Q: What does DFT (LDA) give for Cu2As (copper arsenide) in P4/nmm, no. 129?
A: The near-Fermi-level density of states (DOS, window half-width ≈ 0.2 eV) is 0.330 states/eV per atom.

Q: What does DFT-PBEsol give for NbHfCSn in R3m, no. 160 (at 1 GPa)?
A: The volume is 18.4 Å^3/atom.

Task: estimate the PBE+D3(BJ) result for Mg2PBr in R3m, no. 160.
Answer: c33 36.48 GPa, c44 8.24 GPa and Poisson's ratio (Voigt–Reuss–Hill average) 0.341

Q: What does DFT-PBE give for BaPbZr2O6 (barium lead zirconium oxide) in Pmm2, no. 25?
A: The volume is 15.1 Å^3/atom.

Q: What does DFT-PBE give for GaCuAsBr in I2_12_12_1, no. 24 (lattice parameters set to CuGaAsCl values)?
A: The ⟨dNN⟩ is 2.413 Å and the ⟨d⟩ from the Br site to its 4 NNs is 2.628 Å.

Q: What does HSE06@PBE give for Ga2AlAs3 in Cm?
A: The calculated band gap is 1.20 eV.

Task: estimate the GFN1-xTB (tight binding) result for WMoS2Se2 in Pm (+1.5% biaxial strain in the (001) plane).
Answer: calculated band gap 1.02 eV
Experiment gives WMoS2Se2 (alloy, P63/mmc) an optical gap of 1.74 eV (nanostructure, UV-Vis absorbance).

Task: estimate the PET-MAD-S 1.6 (machine-learned potential) result for VWSi2 (vanadium tungsten silicide) in Pmmm, no. 47.
Answer: frequency of the lowest Γ-point optical mode (negative values denote imaginary frequencies) -125.9 1/cm

Q: What does revPBE give for TaNbSb2 (tantalum niobium antimonide) in Imm2, no. 44?
A: The frequency of the lowest Γ-point optical mode (negative values denote imaginary frequencies) is 97.09 1/cm.

Task: estimate the DFT-PBEsol result for GaIn2Te2Se in Immm, no. 71 (at 2 GPa).
Answer: volume 25.3 Å^3/atom

Q: What does DFT-PBEsol give for B2 MgLi (remark: without LO-TO splitting)?
A: The highest-frequency Γ mode without LO–TO splitting is 324 1/cm.

Q: What does DFT-PBEsol give for a sheet of MoSSe (-1.5% uniaxial strain in its plane, at right angles to a shortest lattice vector) (remark: doubtful)?
A: The ionization energy is 6.03 eV.

Q: What does r²SCAN+rVV10 give for TiGeSi in Fdd2?
A: The near-Fermi-level density of states (DOS, window half-width ≈ 0.2 eV) is 0.344 states/eV per atom.

Task: estimate the DFT (LDA) result for TaZrCN in P4/mmm, no. 123 (uniaxial strain ε = +0.8% along [001]).
Answer: near-Fermi-level density of states (DOS, window half-width ≈ 0.2 eV) 0.338 states/eV per atom and average electron speed at the Fermi level 8.519 10⁵ m/s

Task: estimate the r²SCAN+rVV10 result for manganese(II) bromide in C2/m, no. 12 ((001) biaxial strain, ε = +1.6%).
Answer: volume 27.1 Å^3/atom

Q: What does optB88-vdW give for lithium bismuthate in R-3, no. 148?
A: The ΔHf is -1.30 eV/atom.

Q: What does MACE-MPA-0 (machine-learned potential) give for MgCdZn4O6 in P2/m (-1.6% biaxial strain in the (001) plane)?
A: The elastic strain energy is 4.805 meV/atom and the mean in-plane stress σ∥ (positive = tensile) is -4.661 GPa.

Task: estimate the PBE+D3(BJ) result for Sn2GeSiO8 in Pm.
Answer: electron effective mass m* 0.21 m₀

Task: estimate the PET-MAD-S 1.6 (machine-learned potential) result for La3Sc3Hg2C2 (lanthanum scandium mercury carbide) in P-4m2, no. 115.
Answer: ΔHf -0.42 eV/atom

Task: estimate the GFN1-xTB (tight binding) result for CoNi3Si8 (cobalt nickel silicide) in C2/m, no. 12 ((010) biaxial strain, ε = -0.75%).
Answer: elastic strain energy 0.657 meV/atom and mean in-plane stress σ∥ (positive = tensile) -0.937 GPa

Task: estimate the DFT-PBE result for ZrNbC2 (zirconium niobium carbide) in P-6m2, no. 187.
Answer: near-Fermi-level density of states (DOS, window half-width ≈ 0.2 eV) 0.704 states/eV per atom and average electron speed at the Fermi level 2.941 10⁵ m/s

Q: What does PBE+D3(BJ) give for GaB7N6P2 in Cm, no. 8?
A: The calculated density is 2.841 g/cc, the ⟨dNN⟩ is 1.542 Å, the lattice parameter a is 28.01 Å, the unit cell dimension b is 2.630 Å, the cell parameter along the c axis is 4.632 Å and the β (conventional cell) is 93.43 °.

Q: What does DFT-PBEsol give for intermetallic W3Nb3PtAg in Pmmm, no. 47?
A: The near-Fermi-level density of states (DOS, window half-width ≈ 0.2 eV) is 0.968 states/eV per atom, the isotropic shear modulus μ (Hill approximation) is 60.49 GPa, the Hill Young's modulus EH is 167.5 GPa, the Poisson's ratio (Voigt–Reuss–Hill average) is 0.385, the speed of sound (longitudinal, polycrystalline) is 4.735 km/s and the polycrystalline transverse sound velocity is 2.050 km/s.

Q: What does MACE-MPA-0 (machine-learned potential) give for Na2TaNbO6 (sodium tantalum niobium oxide) in P4/m, no. 83?
A: The c44 is 80.42 GPa, the Poisson's ratio (Voigt–Reuss–Hill average) is 0.196, the speed of sound (longitudinal, polycrystalline) is 6.905 km/s, the polycrystalline transverse sound velocity is 4.246 km/s and the ΘD (elastic) is 603.1 K.

Task: estimate the PET-OMAD-S (machine-learned potential) result for MgZnO2 (magnesium zinc oxide) in Pm, no. 6 ((010) biaxial strain, ε = +1%).
Answer: elastic strain energy 1.285 meV/atom and mean in-plane stress σ∥ (positive = tensile) 1.779 GPa

Q: What does DFT (LDA) give for Co2SSe in P3m1, no. 156?
A: The ΔHf is -0.28 eV/atom.

Task: estimate the DFT-r2SCAN result for HgBa2B2O6 in R-3m, no. 166.
Answer: ΔHf -2.49 eV/atom

Q: What does CHGNet 0.3.0 (machine-learned potential) give for titanium dioxide(B) in C2/m, no. 12?
A: The volume is 12.2 Å^3/atom.
Experiment gives TiO2 (P42/mnm) a volume of 10.39 Å³/atom (300 K, diffraction).

Q: What does PBE+U give for YCuV3O8 (yttrium copper vanadium oxide) in P3m1, no. 156?
A: The total magnetic moment per atom is 0.23 μB/atom.

Q: What does DFT-PBEsol give for NbTaAsP in Imm2, no. 44 ((010) biaxial strain, ε = -3.6%)?
A: The distance from P to its farthest first-shell neighbor is 2.530 Å and the perpendicular strain ε⊥ along the (010) normal is 3.580 %.

Task: estimate the DFT-PBEsol result for EuReSbBi in I4/mmm, no. 139 (remark: doubtful).
Answer: near-Fermi-level density of states (DOS, window half-width ≈ 0.2 eV) 1.039 states/eV per atom and degree of spin polarisation around EF 36.46 %

Q: What does AM05 give for boron subphosphide in R-3m, no. 166 (at 1.5 GPa) (remark: without LO-TO splitting)?
A: The highest-frequency Γ mode without LO–TO splitting is 1069 1/cm.